KGdS$_{2}$ (potassium gadolinium sulfide) (R$\bar{3}$m)
functional: HSE06
magnetic moment per atom: 1.75 μ_B/atom

SmSc2Pd3 (P4/mmm)
functional: LDA
magnetic moment per atom: 0.99 μ_B/atom

La2Co2NiPt (Pmna), 2 + 2 superlattice
functional: r²SCAN
magnetic moment per atom: 0.37 μ_B/atom

Fe2Ni5Pd5 (Pmma), 2 + 2 superlattice
functional: r²SCAN
magnetic moment per atom: 0.98 μ_B/atom

As1 S1 U1 (P4/nmm)
functional: LDA
magnetic moment per atom: 0.71 μ_B/atom
experiment: saturation moment per atom = 0.39 μB (4.2 K, spontaneous moment from easy-axis magnetisation)

Cr-Co-Rh compound Cr$_{6}$CoRh (P$\bar{4}$m2), 2 + 2 superlattice
functional: MS0
remark: doubtful: the cell isn't fully relaxed
magnetic moment per atom: 0.67 μ_B/atom

Hf-Nb-Mn compound HfNbMn$_{2}$ (P4/mmm)
functional: r²SCAN
magnetic moment per atom: 0.13 μ_B/atom

As1 P1 S2 U2 (P4/nmm), 1 + 1 superlattice
functional: PBEsol+SOC
remark: doubtful
magnetic moment per atom: 0.48 μ_B/atom

Fe-Co-Ni compound Fe$_{3}$Co$_{3}$Ni$_{2}$ (P2/m), 1 + 1 superlattice
functional: PBEsol
magnetic moment per atom: 1.70 μ_B/atom

GdLuO3 (P-3m1), 2 + 2 superlattice
functional: PBEsol
magnetic moment per atom: 1.40 μ_B/atom

Fe-Co-Ir-Cu compound Fe$_{3}$Co$_{2}$Ir$_{2}$Cu (P4mm), 1 + 1 superlattice
functional: WC
magnetic moment per atom: 1.57 μ_B/atom

CaMnO2 (Pmmn), 2 + 2 superlattice
functional: r²SCAN
magnetic moment per atom: 1.25 μ_B/atom

KErO$_{2}$ (potassium erbium oxide) (R$\bar{3}$m)
functional: PBEsol+SOC
magnetic moment per atom: 0.71 μ_B/atom

Sm-Ag-Pb compound SmAgPb (P6$_{3}$mc)
functional: PBEsol
magnetic moment per atom: 1.91 μ_B/atom

EuAuAs (europium gold arsenide) (P6$_{3}$/mmc)
functional: PBEsol
magnetic moment per atom: 2.33 μ_B/atom
experiment: saturation moment per atom = 2.253 μB (in a saturating field, along c, 2 K, vibrating sample magnetometry)

Sb1 Se1 U1 (P4/nmm)
functional: HSE06
magnetic moment per atom: 0.94 μ_B/atom
experiment: saturation moment per atom = 0.56 μB (5 K, spontaneous moment from easy-axis magnetisation)